Calculated properties

DD-r2SCANH with spin-orbit coupling predicts that In6Ga2SeS7 (P1) has an excess of the least direct gap over the band gap by DD-r2SCANH of 0.38 eV.
Eliashberg theory (on r2SCAN's linear response, with PBEsol's spin-orbit correction) predicts that NiPtPb2 (P-3m1) (spin-orbit: if heavy) has a superconducting temperature by isotropic Eliashberg theory in r2SCAN, with any correction for spin-orbit coupling of 0.0 K, a superconducting temperature by anisotropic Eliashberg theory in r2SCAN, with any correction for spin-orbit coupling of 0.0 K, an electron-phonon coupling λ in r2SCAN, with any correction for spin-orbit coupling of 0.37, a logarithmic mean energy of the phonons that couple in r2SCAN, with any correction for spin-orbit coupling of 9.7 meV, a Sommerfeld coefficient γ in r2SCAN, with any correction for spin-orbit coupling of 5.86 mJ/(mol K²) and a product of λ and the phonons' mean square energy of 52 meV².
Meep, on r2SCAN with the gap of HSE06 gives ThZrGe2NbN7 (Cmm2) an efficiency of a flat lens's zone at 532 nm of 69 %.
DFT-r2SCAN predicts that Y14Cu2P6S7 (R-3m) has a volume of 21.7 Å³ per atom.
r2SCAN+U predicts that CuPt3O4 (Cmmm) has a shear modulus of 45 GPa and a Young's modulus of 124 GPa.
r2SCAN+rVV10 predicts that the (1 1 3) facet of Zn4Sb2Te3 (P-4m2) has a surface energy of 0.49 J/m².
DFT-HSE06 gives titanium trisulfide (TiS3) (P21/m) a theoretical least direct gap of 1.10 eV. Experimentally, it has a band gap of 0.9 eV (77 K, photocurrent spectroscopy).
DFT-r2SCAN predicts that NaSrLaZn3O6 (P212121) has a density of 5.66 g/cm³, an energy above competing phases of 26 meV/atom and a cohesive energy of 4.61 eV/atom.